DFT results

PET-OMat-S (machine-learned potential) predicts that RuAs (ruthenium arsenide) [Pnma, #62] ([001] axis strained uniaxially by -2%) has a cell volume per atom of 15.6 Å³/atom.

LAK gives SnGe3 [R3m, #160] a cell volume per atom of 27.5 Å³/atom.

DFT (LDA) gives AlBNAs [P3m1, #156] a cell volume per atom of 12.1 Å³/atom.

DFT (LDA) gives HgZnS2 [R3m] (at 2 GPa) a cell volume per atom of 20.9 Å³/atom.

DFT (LDA) gives Hf2SSe3 [P3m1] a cell volume per atom of 22.6 Å³/atom.

DFT (PBEsol) gives Ba2TiSnO6 [P4/mmm, #123] a cell volume per atom of 13.3 Å³/atom.

SevenNet-0 (machine-learned potential) predicts that HfZrSnO6 [P3m1] has a cell volume per atom of 11.3 Å³/atom.

DFT (PBEsol) predicts that Na3Cr3GeO8 [P2/m, #10] has a cell volume per atom of 10.7 Å³/atom.

MACE-MPA-0 (machine-learned potential) gives Ti2NbN3 [Fmmm, #69] a cell volume per atom of 10.0 Å³/atom.

SevenNet-l3i5 (machine-learned potential) predicts that HfZrSi2O8 [Pmm2, #25] has a cell volume per atom of 9.8 Å³/atom.

DFT (PBE) gives YRe2SiC [Cmcm] (+1% biaxial strain in the (001) plane) a cell volume per atom of 15.8 Å³/atom.

PET-OMat-S (machine-learned potential) predicts that tetragonal PTO ([100] axis strained uniaxially by +2.4%) has a cell volume per atom of 14.0 Å³/atom. Experiment gives unstrained PbTiO3 (P4mm) a volume of 12.66 Å³/atom (90 K, diffraction).

PBE+D3(BJ) gives Hg6Si2O7 [C2/m, #12] a cell volume per atom of 17.2 Å³/atom. When it is measured, the volume is 16.74 Å³/atom (diffraction).

PET-OMat-S+D3(BJ) (machine-learned potential) predicts that CuTaS3 [Pnma, #62] (+2.4% (001) biaxial strain) has a cell volume per atom of 19.4 Å³/atom. In experiments on unstrained CuTaS3 (Pnma), the volume is 19.80 Å³/atom (diffraction).

DFT (r2SCAN) predicts that W4Mo2Ir3Ag3 [Pm, #6] has a cell volume per atom of 15.4 Å³/atom.

PET-MAD-S 1.6 (machine-learned potential) predicts that WCu5 [P6_322, #182] has a cell volume per atom of 12.3 Å³/atom.

DFT (PBEsol) predicts that CoNiGeSi [P2_1, #4] ([010] axis strained uniaxially by +1%) has a cell volume per atom of 11.5 Å³/atom.

DFT (PBE) gives CdZnTe2 [R3m, #160] a cell volume per atom of 32.8 Å³/atom.

PBE+SOC gives B2 cesium fluoride a cell volume per atom of 25.0 Å³/atom. In experiments on CsF (Fm-3m), the volume is 27.11 Å³/atom (diffraction).

DFT (PBEsol) predicts that Ge2NPO [Cc, #9] (+1.2% (001) biaxial strain) has a cell volume per atom of 16.7 Å³/atom.

SevenNet-l3i5 (machine-learned potential) gives TiNb2CN2 [P3m1] (+1.2% uniaxial strain along [11-20]) a cell volume per atom of 10.7 Å³/atom.

SevenNet-0 (machine-learned potential) predicts that Ge3ZrSn2O9 [P-3m1, #164] has a cell volume per atom of 14.4 Å³/atom.

PET-OMat-S (machine-learned potential) gives CrB-type YbSi a cell volume per atom of 20.6 Å³/atom.

DFT (LDA) predicts that TiMoCN [Cm, #8] (-1.2% (001) biaxial strain) has a cell volume per atom of 10.3 Å³/atom.